Simulation summary

Calculations on disodium peroxide in P42/mmc with DFT-r2SCAN yield a V/N of 16.0 Å^3/atom. In experiments on NaO (P-62m), the volume is 12.40 Å³/atom (diffraction).

With optB86b-vdW, we obtain for rutile (titanium(IV) oxide) a V/N of 10.5 Å^3/atom. As measured, TiO2 (P42/mnm) has a volume of 10.40 Å³/atom (diffraction).

Calculations on SbGa3Al2N6 in P3m1 with DFT-PBEsol yield a V/N of 11.9 Å^3/atom.

With GFN1-xTB (tight binding), we obtain for diamond-cubic Ge in Fd-3m a V/N of 24.4 Å^3/atom. As measured, Ge (Fd-3m) has a volume of 22.63 Å³/atom (298 K, diffraction).